DFT results

With DFT-r2SCAN, we obtain for HRbTeZn [P2$_{1}$/m] a total magnetic moment per atom of 0.00 μB/atom.
With DFT-r2SCAN, we obtain for Hf$_{7}$N$_{10}$RbZr$_{2}$ [R$\bar{3}$m] an enthalpy of formation of -1.81 eV per atom.
With DFT-r2SCAN, we obtain for a neutral vacancy on the Ge sublattice ($\mathrm{V_{Ge}}$) in Ca$_{15}$Ge$_{9}$O$_{32}$ [P1] (germanium-rich environment) a defect formation energy of 1.79 eV.
Calculations on BaCu$_{2}$O$_{4}$ [Cmmm] with DFT-r2SCAN yield a total magnetic moment per atom of 0.00 μB/atom.
Calculations on CuGeSiP3 [Cm] with DFT-r2SCAN yield a modulus of rigidity (G) of 60 GPa and an E of 150 GPa.
With DFT-r2SCAN, we obtain for Ba$_{2}$Ca$_{2}$H$_{5}$RbS$_{4}$Sr$_{2}$ [C2/m] a clamped-ion permittivity ε$_{∞}$ computed with the r2SCAN functional of 3.89.
Calculations on the (111) facet of AlCo$_{2}$GeTa$_{2}$ [P$\bar{4}$m2] with DFT-r2SCAN yield a work function of 4.18 eV.
Calculations on the (10-10) surface of Sc2GaTe [P63/mmc] with the study of adsorption in HSE06+D4 (starting from r2SCAN's structures) yield a ΔE$_{ads}$ of O (HSE06-D4) of -2.09 eV.
Calculations on interstitial H in Be12GeSi8B3C9N3 [P31m] with the study of a defect (r2SCAN, against HSE06's band edges) yield an E$_{form}$ (mid-gap Fermi level, growth conditions favoring the defect) of 2.01 eV.
With DFT-r2SCAN, we obtain for Bi$_{8}$Rh$_{7}$Zr$_{8}$ [P$\bar{4}$2m] a volumetric mass density of 10.02 g/cc, a crystal binding energy relative to isolated atoms of 5.19 eV per atom and a D(E$_{F}$) of 0.151 per eV per atom.
Calculations on C$_{3}$NTa$_{4}$ [P6$_{3}$/mmc] with DFT-r2SCAN yield a mean atomic volume of 11.0 Å3/atom.
Calculations on beryllium silicon nitride [Pmc2$_{1}$] with DFT-r2SCAN yield an enthalpy of formation of -1.39 eV per atom.
With DFT-r2SCAN, we obtain for the (011) facet of CrO$_{24}$Sn$_{7}$Sr$_{8}$ [P$\bar{1}$] (remark: may be polar) a surface energy σ of 1.38 J/m^2.
Calculations on In$_{2}$MgS$_{2}$Se$_{2}$ [Imma] with r2SCAN+rVV10 yield a mean atomic volume of 23.7 Å3/atom.
Measurements on BiNa3O4 (P2/c) find a band gap of 2.61 eV (monoclinic, powder). With G0W0@r2SCAN, we obtain for BiNa$_{3}$O$_{4}$ [P2/c] (against: water) a calculated electronic energy gap E$_{g}$ in the G0W0 approximation of 3.29 eV.
With DFT-r2SCAN, we obtain for Ge$_{5}$La$_{3}$ [Cmcm] an enthalpy of formation of -0.81 eV per atom.
With HSE06 with spin-orbit coupling where it matters, averaged at 300 K, over all directions, we obtain for Be$_{4}$N$_{4}$Zr [Cmcm] an average effective mass of holes with the HSE06 hybrid functional of 1.42 m_0.
Calculations on Ag$_{2}$AlHf$_{4}$N$_{2}$ [P6$_{3}$/mmc] with DFT-r2SCAN yield a compression modulus of 147 GPa.
With DFT-r2SCAN, we obtain for Ac2Sn2O7 [Fd-3m] a total magnetic moment per atom of 0.00 μB/atom.
With r2SCAN+rVV10, we obtain for BeCd$_{4}$S$_{5}$ [I$\bar{4}$] a compression modulus of 69 GPa.
Calculations on As$_{18}$H$_{16}$S$_{22}$ [P$\bar{1}$] with DD-RSH-CAM with r2SCAN's spin-orbit coupling yield a calculated band-gap energy of 3.48 eV.
Calculations on the (10-11) surface of K7NaSn8O12 [R3] with DFT-r2SCAN yield a surface energy σ of 0.52 J/m^2.
Calculations on He in an interstitial position ($\mathrm{He_{i}}$) in CN$_{4}$Zr$_{2}$ [P$\bar{3}$m1] with DFT-r2SCAN yield a binding energy E$_{b}$ of one inserted He atom of -0.66 eV, a V(host + one He atom) − V(host) of 2.4 Å3 and a change in the cell's net magnetic moment due to a single helium interstitial of 0.00 μ_B.
Calculations on Al$_{4}$GeNiO$_{9}$ [P$\bar{1}$] with r2SCAN+U yield a largest atom-resolved magnetic moment of 1.67 μ_B, a magnetic polarization J of 0.00 T and a FM stabilisation energy against the most favourable competing order of -1 meV per magnetic atom.